Simulation summary

Task: estimate the r²SCAN+U result for BaFePuO6 (P-31c).
Answer: calculated bandgap 1.6 eV

Task: estimate the r²SCAN result for SrNiCuIn (R3m).
Answer: calculated bandgap 0.0 eV

Q: What does HSE06 give for K2Cu3P4O12F4 (P21/c)?
A: The calculated bandgap is 3.9 eV.

Q: What does HSE06 give for Mg2ZnMoO6 (R3)?
A: The calculated bandgap is 3.8 eV.

Q: What does HSE06 give for Zn5Se4S (R3m)?
A: The calculated bandgap is 2.5 eV.
Experiment gives ZnS0.2Se0.8 (P63mc) a band gap of 2.84 eV (nanostructure, UV-vis absorption edge).

Task: estimate the HSE06 result for LaPmO2Cl2 (P4mm) (remark: 4f levels left out).
Answer: calculated bandgap 5.8 eV

Q: What does HSE06 give for Sr2PtAuN (P4/mmm)?
A: The calculated bandgap is 0.0 eV.

Q: What does r²SCAN+U give for PuZrF6 (R-3m)?
A: The calculated bandgap is 0.1 eV.